orthorhombic Ni8PbBi (Amm2)
functional: a learned potential, on a structure that the potential relaxed and DFT didn't
volume of the MLFF-optimized structure without DFT optimization: 14.61 Å³ per atom
formation energy from a machine-learning potential on its own relaxed structure without DFT relaxation: 0.070 eV/atom
MLIP energy above competing phases (MLIP-relaxed structure, no DFT relaxation): 76 meV atom⁻¹

BaMgSnS4 (Ama2)
functional: r2SCAN+rVV10
magnetization M: 0.00 Bohr magnetons per atom

rhombohedral Cs2U3Ge2O13 (R-3m)
functional: r2SCAN+U
remark: the magnetic order is undecided
magnetization M: 0.10 Bohr magnetons per atom

Li2Au2P2S6 (C2/m)
functional: optB86b-vdW
crystallographic density Dx: 4.41 g/cm³
formation energy ΔEcp relative to the most competing phases: 5 meV atom⁻¹

monoclinic BaCrTiF7 (Cc)
functional: r2SCAN
V/N: 14.1 Å³ per atom

trigonal Fe3Ir4Al (P-3m1)
functional: r2SCAN
remark: the magnetic order is undecided
maximum local magnetic moment: 3.40 Bohr magnetons
modulus of the electron spin polarization P(EF): 8 %
FM stabilisation energy against the most favourable competing order: -128 meV per magnetic atom

LaTh2SiN5 (I4/mcm)
functional: r2SCAN
heat of formation: -1.74 eV/atom

Li3MoO4(O2) (Cmc21)
functional: r2SCAN
heat of formation: -1.88 eV/atom

monoclinic VSi2O6 (C2/m)
functional: r2SCAN+rVV10
remark: the magnetic order is undecided
maximum local magnetic moment: 0.87 Bohr magnetons
magnetization: 0.11 T
FM stabilisation energy against the most favourable competing order: 0.0 meV per magnetic atom

tetragonal Cs3Rb2Br2Cl3 (P4/mmm)
functional: r2SCAN+rVV10
magnetization M: 0.00 Bohr magnetons per atom

trigonal K2SeBr6 (P-3)
functional: optB86b-vdW
V/N: 31.6 Å³ per atom
expt.: K2SeBr6 (Fm-3m): volume 30.91 Å³/atom (diffraction)

half-Heusler NaMgP
functional: r2SCANh
calculated band-gap energy: 2.59 eV